Calculated properties

Formula; Symmetry; System; Theory; Remark; Result; observed
cubic IrRhZnGa; F-43m, #216; (110)-plane biaxial strain: +1.5%; r2SCAN meta-GGA; -; theoretical band gap 0.00 eV; -
tetragonal BeZnO₂; I-42d, #122; (100)-plane biaxial strain: +0.5%; optB88-vdW; -; theoretical band gap 2.89 eV; -
Cu2Sb-type MnAlGe; -; (110)-plane biaxial strain: +2%; DFT (PBEsol); -; volume 14.8 Å³/atom; unstrained MnAlGe (P4/nmm): volume = 15.15 Å³/atom (diffraction)
tetragonal ScMnAsO; P4/nmm, #129; (001)-plane biaxial strain: +1%; HISS; without LO-TO splitting; highest zone-center phonon frequency 489 cm-1; -
Sc4SnO2Se; P-6m2; -; r2SCAN meta-GGA; -; formation energy -2.09 eV/atom; -
cubic BaY₂O₄; Fd-3m, #227; (110)-plane biaxial strain: +0.75%; PET-OMAD-S (machine-learned potential); -; volume 17.4 Å³/atom; -
Mg2AlGa3O8; Cm; -; HSE06 hybrid DFT; -; "density 5.355 g/cm³; mean distance to the nearest neighbour 1.939 Å; lattice constant a 9.428 Å; lattice constant b 2.846 Å; lattice constant c 9.539 Å; β of the conventional cell 90.36 °"; -
BaCuIn; P-6m2; -; PET-MAD-S 1.6 (machine-learned potential); -; lowest optical phonon at the zone centre (negative if imaginary) 81.22 cm⁻¹; -
orthorhombic Hf₂CoSn₃; Cmmm, #65; -; HSE06 hybrid DFT; -; formation energy 0.07 eV/atom; -
trigonal LiNbO₃; -; +2.4% strain along the [0001] axis, no transverse cell relaxation; DFT-LDA; -; theoretical smallest direct gap 3.570 eV; unstrained LiNbO3 (R3c): smallest direct gap = 4.0 eV (single crystal, 298 K, direct transition)
tetragonal La₃AuGa₂; P4/mmm, #123; -; DFT-LDA; -; density of states within about 0.2 eV of the Fermi level 0.788 states/eV per atom; -
tetragonal Mo₄GaGe; P4/mmm, #123; -; DFT (PBEsol); -; volume 14.9 Å³/atom; -
tetragonal YNi₂B₂C; I4/mmm, #139; (100)-plane biaxial strain: +1.2%; CHGNet 0.3.0 (machine-learned potential); -; volume 11.0 Å³/atom; -
orthorhombic La₃PAs₂; Immm, #71; -; rev-vdW-DF2; -; volume 28.9 Å³/atom; -
rhombohedral PbZn₄SeTe₄; R3m, #160; lattice parameters set to CdZn₄SeTe₄ values; LAK; -; theoretical band gap 1.06 eV; -
Li3Au4Zn; P4/mmm; -; rSCAN; -; density of states within about 0.2 eV of the Fermi level 0.247 states/eV per atom; -